formula	symmetry	method	volume per atom [Å³ per atom]	measured
BaPd(IO3)4	P1	AM05	17.1	volume = 16.60 Å³/atom (293 K, diffraction)
Li2MoO6Te	P21/c	PBE+D3	12.1	volume = 12.17 Å³/atom (293 K, diffraction)
RhTi	P4/mmm	DFT-LDA	14.1	volume = 14.60 Å³/atom (diffraction)
Cd4As2Br3	Pa-3	DFT (PBE)	30.1	volume = 27.95 Å³/atom (150 K, diffraction)
Sm2O3	C2/m	vdW-DF2	16.1	volume = 14.97 Å³/atom (diffraction)
lithium thioindate	Pna21	vdW-DF3-opt2	22.6	volume = 22.43 Å³/atom (diffraction)
rock-salt PbTe	Fm-3m	r²SCAN-L	35.2	volume = 33.90 Å³/atom (diffraction)
RbCaF3	Pm-3m	B3LYP	18.3	volume = 17.56 Å³/atom (diffraction)